According to GGA-PBEsol, In₂AlAs₂Sb(010) surface [Imm2] (slab thickness = 6.5 Å) (remark: doubtful) has a workfunction of 4.67 eV. At the optB88-vdW level, a two-dimensional crystal of tantalum diselenide (TaSe₂) [P6₃/mmc] (thickness of 4 layers) shows a workfunction of 5.61 eV. In experiments on TaSe2 (P63/mmc), the work function is 5.5 eV (film, 4 layers, in-situ ultraviolet photoemission).